Simulation summary

r2SCAN run on Ag2CuPtO4 (space group P2/m), at 300 K finished: lattice thermal conductivity (a) = 4.5 W/(m K), lattice thermal conductivity (b) = 6.5 W/(m K), lattice thermal conductivity (c) = 2.2 W/(m K)
r2SCAN run on Mg6Ge2Si (space group Immm), at 600 kelvin finished: lattice thermal conductivity (a) = 3.5 W/(m K), lattice thermal conductivity (b) = 3.4 W/(m K), lattice thermal conductivity (c) = 3.1 W/(m K)
r2SCAN+rVV10 run on Yb(OH)2Cl (space group P2_1/m), at 300 kelvin finished: lattice thermal conductivity = 5.0 W/(m K), isotopically pure lattice thermal conductivity = 5.1 W/(m K), lattice thermal conductivity in 100 nm grains = 3.6 W/(m K), lattice thermal diffusivity = 2.1 mm²/s, isochoric heat capacity = 2.43 MJ/(m³ K), heat capacity weighted anharmonic linewidth percent of frequency = 5.6
r2SCAN+rVV10 run on HfSnS4 (space group P2/m), at 600 kelvin finished: lattice thermal conductivity (a) = 2.3 W/(m K), lattice thermal conductivity (b) = 4.0 W/(m K), lattice thermal conductivity (c) = 0.67 W/(m K)
r2SCAN run on ZnS2 (space group Pa-3), at 300 kelvin finished: lattice thermal conductivity = 2.8 W/(m K), isotopically pure lattice thermal conductivity = 2.8 W/(m K), lattice thermal conductivity in 100 nm grains = 1.8 W/(m K), lattice thermal diffusivity = 1.3 mm²/s, isochoric heat capacity = 2.13 MJ/(m³ K), heat capacity weighted anharmonic linewidth percent of frequency = 5.6
r2SCAN run on LaZnAl11O19 (space group P63mc), at 600 K finished: lattice thermal conductivity = 4.0 W/(m K), isotopically pure lattice thermal conductivity = 4.0 W/(m K), lattice thermal conductivity in 100 nm grains = 3.5 W/(m K), lattice thermal diffusivity = 1.0 mm²/s, isochoric heat capacity = 3.94 MJ/(m³ K), heat capacity weighted anharmonic linewidth percent of frequency = 2.4
r2SCAN+rVV10 run on SrGa2Te4 (space group Cccm), at 300 K finished: lattice thermal conductivity (a) = 2.7 W/(m K), lattice thermal conductivity (b) = 1.4 W/(m K), lattice thermal conductivity (c) = 1.4 W/(m K)
r2SCAN run on MnGa (space group R-3m), at 600 K (remark: metallic, and in good metals electrons carry most of the heat; the lattice part leaves out scattering by electrons, so may be too high) finished: lattice thermal conductivity (a) = 0.96 W/(m K), lattice thermal conductivity (b) = 0.96 W/(m K), lattice thermal conductivity (c) = 1.0 W/(m K)
r2SCAN run on GaAlP2 (space group P-4m2), at 600 K finished: lattice thermal conductivity (a) = 25 W/(m K), lattice thermal conductivity (b) = 25 W/(m K), lattice thermal conductivity (c) = 19 W/(m K)
r2SCAN+rVV10 run on SrCaMgSbP (space group Cmc21), at 300 K finished: lattice thermal conductivity = 3.1 W/(m K), isotopically pure lattice thermal conductivity = 3.1 W/(m K), lattice thermal conductivity in 100 nm grains = 2.0 W/(m K), lattice thermal diffusivity = 2.3 mm²/s, isochoric heat capacity = 1.37 MJ/(m³ K), heat capacity weighted anharmonic linewidth percent of frequency = 1.3
r2SCAN run on monoclinic AlNbO4 (space group C2/m), at 300 kelvin finished: lattice thermal conductivity (a) = 15 W/(m K), lattice thermal conductivity (b) = 21 W/(m K), lattice thermal conductivity (c) = 15 W/(m K) [lab value: thermal conductivity 2 W/(m K) (polycrystal, 90.6% dense, 298 K, laser flash with DSC heat capacity)]
r2SCAN+U run on V2O3F (space group Cmcm), at 300 K finished: lattice thermal conductivity = 21 W/(m K), isotopically pure lattice thermal conductivity = 21 W/(m K), lattice thermal conductivity in 100 nm grains = 13 W/(m K), lattice thermal diffusivity = 7.2 mm²/s, isochoric heat capacity = 2.85 MJ/(m³ K), heat capacity weighted anharmonic linewidth percent of frequency = 1.0
r2SCAN+rVV10 run on CrPSeS3 (space group C2/m), at 300 kelvin finished: lattice thermal conductivity = 8.8 W/(m K), isotopically pure lattice thermal conductivity = 8.9 W/(m K), lattice thermal conductivity in 100 nm grains = 4.7 W/(m K), lattice thermal diffusivity = 5.1 mm²/s, isochoric heat capacity = 1.71 MJ/(m³ K), heat capacity weighted anharmonic linewidth percent of frequency = 0.59
r2SCAN run on TiRuRhGa (space group F-43m), at 300 kelvin finished: lattice thermal conductivity = 25 W/(m K), isotopically pure lattice thermal conductivity = 28 W/(m K), lattice thermal conductivity in 100 nm grains = 17 W/(m K), lattice thermal diffusivity = 9.1 mm²/s, isochoric heat capacity = 2.75 MJ/(m³ K), heat capacity weighted anharmonic linewidth percent of frequency = 0.30
r2SCAN+U run on paramontroseite VO2, at 300 kelvin finished: lattice thermal conductivity = 12 W/(m K), isotopically pure lattice thermal conductivity = 12 W/(m K), lattice thermal conductivity in 100 nm grains = 7.6 W/(m K), lattice thermal diffusivity = 4.3 mm²/s, isochoric heat capacity = 2.80 MJ/(m³ K), heat capacity weighted anharmonic linewidth percent of frequency = 2.5 [lab value: VO2 (P21/c): thermal conductivity 3.5 W/(m K) (polycrystal, 99% dense, 295 K, laser flash)]
r2SCAN run on MgB2O4 (space group C2/c), at 600 kelvin finished: lattice thermal conductivity = 10 W/(m K), isotopically pure lattice thermal conductivity = 11 W/(m K), lattice thermal conductivity in 100 nm grains = 8.7 W/(m K), lattice thermal diffusivity = 2.4 mm²/s, isochoric heat capacity = 4.31 MJ/(m³ K), heat capacity weighted anharmonic linewidth percent of frequency = 2.2